How well do first-principles methods describe SrCdSiS4 (Ama2)?

Band gap: calculated: r2SCAN 3.25 eV; r2SCAN+rVV10 3.20 eV; PBE 2.70 eV; HSE06 3.81 eV | measured: 3.61 eV (orthorhombic layered, powder, UV-vis-NIR diffuse reflectance)